Computed values

| Crystal | Symmetry | System | Functional | Remark | Volume [Å³ per atom] | measured |
|---|---|---|---|---|---|---|
| BaCa$_2$Sr$_3$F$_6$ | C2/m | - | PET-MAD-S 1.6 (machine-learned potential) | - | 23.8 | - |
| ordered Ta$_{0.5}$Nb$_{0.5}$Co$_3$ | P4/mmm | - | DFT (PBEsol) | - | 11.6 | - |
| SrGe$_3$Si | I4mm | - | BLYP | - | 24.7 | - |
| Sc$_2$AgGa$_3$ | Pmm2 | at p = 16 GPa | DFT (PBEsol) | - | 15.4 | - |
| TaCo$_2$ | Cmmm | - | DFT (r2SCAN) | - | 12.4 | TaCo2 (Fd-3m): volume = 12.59 Å³/atom (diffraction) |
| α-Ti | P63/mmc | - | GFN1-xTB (tight binding) | - | 18.2 | volume = 17.66 Å³/atom (diffraction) |
| LaGa$_6$Pd | P4/mmm | - | hybrid DFT (HSE06) | - | 19.1 | - |
| IrGe | P6$_3$/mmc | - | DFT (PBEsol) | - | 16.0 | IrGe (Pnma): volume = 15.37 Å³/atom (diffraction) |
| MgRh$_2$In | P4/mmm | - | DFT (r2SCAN) | - | 15.6 | - |
| SrCdSSe | R3m | - | DFT (PBEsol) | - | 24.3 | - |
| NaGeH | P2$_1$/m | - | hybrid DFT (HSE06) | - | 17.8 | - |
| CsTlI2 | R3m | - | DFT (LDA) | - | 44.4 | - |
| Ca$_2$PdH$_4$ | I4/mmm | - | MACE-MPA-0 (machine-learned potential) | - | 12.7 | - |
| IrAl$_7$ | Cmmm | - | DFT (r2SCAN) | - | 15.0 | - |
| Hg5SSe3Te | Imm2 | - | DFT (r2SCAN) | - | 30.0 | - |
| NbGaF$_6$ | P312 | - | DFT (r2SCAN) | doubtful: it relaxed to a cell whose proportions differ from the given one's by over 8% | 17.7 | - |
| AgBSeS | Cc | - | DFT (LDA) | - | 18.9 | - |
| AgZn$_2$GaSe$_4$ | I$\bar{4}$2m | -1.2% axial strain in the [110] direction | PET-OMat-S+D3(BJ) (machine-learned potential) | - | 23.6 | - |
| ordered In$_{0.2}$Al$_{0.8}$Sb | I$\bar{4}$m2 | (001) in-plane biaxial strain of -2.4% | PET-OMAD-S (machine-learned potential) | - | 29.4 | - |
| dicopper telluride | P4$_3$2$_1$2 | - | DFT (PBEsol) | - | 18.3 | - |
| ordered Si$_{1.5}$Sn$_{0.5}$C | Cm | - | hybrid DFT (HSE06) | - | 15.6 | - |
| MgHgZnSe$_3$ | Cm | - | HISS | - | 25.8 | - |
| NaSiH | P2$_1$/m | - | hybrid DFT (HSE06) | - | 16.9 | - |
| CsZn4BiAs2 | No. 123 | at a pressure of 2 GPa | optB88-vdW | - | 24.4 | - |
| Sn$_3$PbS$_8$ | R$\bar{3}$ | - | hybrid DFT (HSE06) | - | 26.7 | - |
| BaSrH3Cl | C2/m | - | PET-OMat-S (machine-learned potential) | - | 19.2 | - |
| Hg2ZnSeTe2 | Imm2 | -2.4% uniaxial strain along [100] | SOGGA11 | - | 33.4 | - |
| rock salt zirconium(III) nitride | - | +2.4% axial strain in the [001] direction | DFT (LDA) | - | 11.8 | unstrained ZrN (Fm-3m): volume = 11.99 Å³/atom (diffraction) |
| Mg$_2$Pb$_3$ | R$\bar{3}$m | - | DFT (LDA) | - | 26.1 | - |
| In$_4$Sb$_3$N | P$\bar{4}$3m | - | PET-OMAD-S (machine-learned potential) | - | 28.7 | - |
| Ge2Sn2SSe3 | Pmm2 | - | DFT (r2SCAN) | - | 25.0 | - |
| SnSi$_2$P$_3$ | P1 | - | rVV10 | - | 23.1 | - |